Calculated properties

1. MgLaAu4Zn2 (R-3m): DFT (r2SCAN) formation energy from the elements -0.56 eV/atom
2. NiAuSn4 intermetallic (P4/mmm): DFT (PBEsol) (remark: without LO-TO splitting) highest optical phonon frequency at Γ 160 cm-1
3. TiTaW2 intermetallic (Imm2), (010)-oriented surface, 9.0 Å thick layer: vdW-DF2 surface formation energy 2.22 J m-2
4. HfCu2In intermetallic (Fm-3m), (110)-oriented surface, 6.7 Å thick layer: DFT (PBEsol) work function 4.59 eV
5. As1 O1 Y1 Zn1(11-20) surface (R-3m), 5.9 Å thick layer: DFT-LDA (remark: doubtful: it includes the strain energy of another functional's geometry) surface formation energy 1.11 J m-2
6. MgVO2 (magnesium vanadium oxide) (I41/amd), sodium replacing magnesium, 1/8 substitution: PBEsol+U cell spin magnetic moment 1 Bohr magnetons, largest on-site spin moment 2.651 Bohr magnetons
7. HfTiInN (P-3m1), neutral Ti-on-In antisite, 32-atom cell, from the pure elements: DFT (PBEsol) energy of formation 0.96 eV
8. mercuric cyanamide (P21/c): rVV10 unit cell dimension a 5.533 Å, unit cell dimension b 7.096 Å, unit-cell parameter c 6.875 Å [observed: a = 5.552 Å (diffraction by Liu et al., on the paper's own axes)]
9. Ba2Zn4InGe3 (barium zinc indium germanide) (P-4m2), silicon replacing indium, 1/4 substitution: DFT (r2SCAN) ΔE_sub 0.39 eV
10. AuBi2Te (gold bismuth telluride) (R-3m), (11-20)-oriented surface, 4.2 Å thick layer: DFT (PBEsol) density of states within about 0.2 eV of the Fermi energy 0.369 states/eV per atom
11. Cu3Sn intermetallic (P63/mmc), cobalt replacing tin, 1/6 substitution: DFT (r2SCAN) density of states within about 0.4 eV of the Fermi energy 0.295 states/eV per atom, DOS spin polarization near E_F -5.47 %, cell spin magnetic moment 2.034 Bohr magnetons, largest on-site spin moment 1.955 Bohr magnetons
12. full-Heusler MnCo2Sn, gallium replacing tin, 1/8 substitution: BEEF-vdW density of states within about 0.4 eV of the Fermi energy 0.496 states/eV per atom, DOS spin polarization near E_F 40.92 %, cell spin magnetic moment 39.42 Bohr magnetons, largest on-site spin moment 3.238 Bohr magnetons
13. Lu2Zr2O7 (lutetium zirconium oxide) (C2/m): SevenNet-l3i5+D3(BJ) (machine-learned potential) min. optical phonon freq. at Γ (imag. as negative) 48.34 cm-1
14. MnBeSe2 (manganese beryllium selenide) (P-4m2): SevenNet-l3i5 (machine-learned potential) (remark: doubtful: the cell and its end members may not have kept one structure) BeSe–MnSe mixing energy (F-43m endmembers as reference) 18.92 meV per atom
15. Zr6FeAs2 (zirconium iron arsenide) (P-62m): DFT (r2SCAN) formation energy from the elements -0.71 eV/atom
16. CrCuAl intermetallic (P4/nmm), zinc replacing aluminum, 1/8 substitution: r2SCAN+SOC density of states within about 0.4 eV of the Fermi energy 0.407 states/eV per atom